Computed values

## hexagonal Gd2O3 (P-3m1)
rigid-ion Morse (force field) results
cell volume per atom: 15 A^3/atom
lab value: Gd2O3 (Ia-3): volume 15.70 Å³/atom (diffraction)

## Hf2Ni3CuAl2 (P3m1), at 3 GPa
HSE results
average DOS within approximately ±0.2 eV of the Fermi level: 0.239 states/eV per atom

## Nb$_{5}$Ta (P$\bar{6}$2m)
HSE12s+SOC results
average DOS within approximately ±0.2 eV of the Fermi level: 1.133 states/eV per atom

## C$_{6}$H$_{5}$N$_{3}$OSe (P2$_{1}$), at p = 6 GPa
PET-OMat-S+D3(BJ) (machine-learned potential) results
cell volume per atom: 9 A^3/atom

## normal spinel MgAl$_{2}$O$_{4}$, -1.5% strain applied along the [111] axis
DSH results
R at 589 nm: 5.072 %
index of refraction at 589 nm: 1.581
extinction coefficient at 589 nm: 0.000
index of refraction at 193 nm: 1.669
extinction coefficient at 193 nm: 0.000
lab value: unstrained MgAl2O4 (spinel, Fd-3m): refractive index 1.723 (at 589 nm, synthetic)

## In$_{3}$GaPAs$_{3}$ (Cm), -2% biaxial strain parallel to (001)
GW (G0W0 from r2SCAN) results
computed lowest direct bandgap: 0.675 eV

## WPt6Ga (P4/mmm)
r²SCAN results
ΔE$_{f}$: -0.3 eV/atom

## Nb$_{4}$Co$_{4}$SiGe$_{3}$ (P$\bar{4}$3m)
PET-OMat-S (machine-learned potential) results
shear modulus (VRH average): 92.10 GPa
Young's modulus E in the Hill approximation: 236.2 GPa
stiffness matrix element C11: 310.4 GPa
stiffness matrix element C12: 116.1 GPa
stiffness matrix element C44: 88.88 GPa
Voigt-Reuss-Hill Poisson ratio ν$_{VRH}$: 0.282

## DySH (P$\bar{6}$m2)
MACE-MPA-0 (machine-learned potential) results
incompressibility: 105 GPa

## Pb$_{4}$GeS$_{2}$Se$_{3}$ (R3m)
r²SCAN results
ΔE$_{f}$: -0.5 eV/atom

## MnAuZn6 (P4/mmm), spins alternating (110) planes
MS0 results
remark: doubtful: it includes the strain energy of another functional's geometry
energy referenced to the solution from a ferromagnetic initial guess: -17.34 meV per Mn atom

## Mg3Au2Zn (Cmmm), -2% uniaxial strain along [010]
GGA-PBEsol results
computed band-gap energy: 0.0 eV

## La2Ni4CuSi3 (P-4m2), -0.5% biaxial strain in the (110) plane
DFT-LDA results
computed band-gap energy: 0.0 eV

## MoOF4 (C2/c)
r2SCAN+rVV10 results
incompressibility: 17 GPa

## C$_{2}$H$_{6}$Cl$_{5}$TaS (Cmc2$_{1}$)
r2SCAN+D3(BJ) results
cell volume per atom: 17 A^3/atom

## Nb$_{2}$MoReSe$_{8}$ (P3m1), lattice parameters set to Nb$_{2}$MoReS$_{8}$ values
MS0 results
average DOS within approximately ±0.4 eV of the Fermi level: 0.519 states/eV per atom
degree of spin polarisation around E$_{F}$: 6.65 %
maximum site-projected spin moment: 0.356 Bohr magnetons